HSE06 hybrid DFT gives ZrNbRe2 (P4/mmm) (+2.25% shear strain between [100] and [001]) a density of states within about 0.2 eV of the Fermi energy of 0.479 states/eV per atom, a Fermi-surface average of vF of 6.190 10⁵ m/s, a strain energy Es of 2.318 meV atom⁻¹ and a shearing stress (τ) of 2.012 GPa.

SCAN+rVV10 predicts that BrISr (P4/nmm) has a cell volume per atom of 34.4 Å³/atom.

PET-OMat-S (machine-learned potential) gives BaNiZn2 (R3m) a bulk modulus K of 42 GPa.

HSE06 hybrid DFT predicts that TiNiSi4 (R-3m) has a density of states within about 0.2 eV of the Fermi energy of 0.249 states/eV per atom.

DFT (PBEsol) predicts that Zr3TiTa4Si4 (I4mm) has a formation energy of -0.70 eV atom⁻¹.

r2SCAN+rVV10 predicts that Mg2O6ScTa (R3) (-0.75% (0001) biaxial strain) has a calculated Eg of 4.94 eV.

CHGNet 0.3.0 (machine-learned potential) gives Cu2Pt (P-3m1) (remark: without LO-TO splitting) a top zone-centre optical mode of 211 1/cm.

GFN1-xTB (tight binding) predicts that Ga4P2AsSb (I-4) has a C44 of 41.01 GPa, a Poisson's ratio νH in the Hill approximation of 0.284, a HV (empirical estimate) of 4.785 GPa, an aggregate compressional wave velocity VP of 4.780 km s⁻¹, a speed of sound (shear waves, polycrystal) of 2.624 km s⁻¹ and a ΘD (elastic) of 300.9 K.

rVV10 predicts that 3R-MoTe2 (R3m) has a cell volume per atom of 26.6 Å³/atom. Experimentally, MoTe2 (P63/mmc) has a volume of 24.96 Å³/atom (diffraction).

r2SCAN meta-GGA predicts that BiGaGe2Te5 (Cm) has a harmonic mean of the directional hole effective masses of 0.276 m₀.

DFT (PBEsol) gives Sc2LaBiO6 (Cc) (remark: doubtful) a harmonic mean of the directional hole effective masses of 5.041 m₀.

r2SCAN meta-GGA predicts that Al4AsGa2Sb5 (R3) has a formation energy of -0.30 eV atom⁻¹.

rVV10 gives PH2F3 (Cmcm) (at 1.5 GPa) (remark: without LO-TO splitting) a top zone-centre optical mode of 2601 1/cm.

HSE12s predicts that Nb2W (I4/mmm) has a calculated Eg of 0.00 eV.

PET-OMat-S (machine-learned potential) predicts that ordered Cs2CaMg0.5Zn0.5As2 (I-42m) has a bulk modulus K of 18 GPa.

HSE06 hybrid DFT gives Co3Ga4Mn (P4/mmm) (uniaxial [001] strain of +2%) a calculated Eg of 0.00 eV.

LAK predicts that CaScAs (P4/nmm) has a cell volume per atom of 24.0 Å³/atom.

HSE06 hybrid DFT gives Al2La4O (I4/mmm) (same cell size and shape as La4Ga2O) a density of states within about 0.2 eV of the Fermi energy of 0.538 states/eV per atom.

HSE06 hybrid DFT gives AlV2 (Cmcm) (+3% (010) biaxial strain) a density of states within about 0.2 eV of the Fermi energy of 0.592 states/eV per atom, a strain energy Es of 15.79 meV atom⁻¹ and a mean in-plane normal stress in the tension-positive convention of 6.088 GPa.

r2SCAN meta-GGA predicts that Li2Sn2BrCl5 (P1) has a formation energy of -1.47 eV atom⁻¹.

DFT (PBEsol) gives LaNiP (I41md) a formation energy of -1.21 eV atom⁻¹.

r2SCAN meta-GGA predicts that Ba2ZrSnO6 (Fm-3m) (at 6 GPa) has a lowest q = 0 optical phonon frequency ν_opt (minus sign if imaginary) of 69.12 1/cm, a lattice thermal conductivity at 300 K, averaged over x, y and z of 9.876 W/m-K and an average κL at 300 K (isotopically pure) of 10.03 W/m-K.

DFT (PBEsol) gives BaCuZr (P4/nmm) (same cell size and shape as BaZrPt) a resistivity ρ at 300 K of 92.8 micro-ohm cm.

DFT (PBEsol) predicts that STa (P63/mmc) has a density of states within about 0.4 eV of the Fermi energy of 0.557 states/eV per atom and a largest normal-mode wavenumber at the simulation cell's Brillouin-zone center of 393.0 1/cm.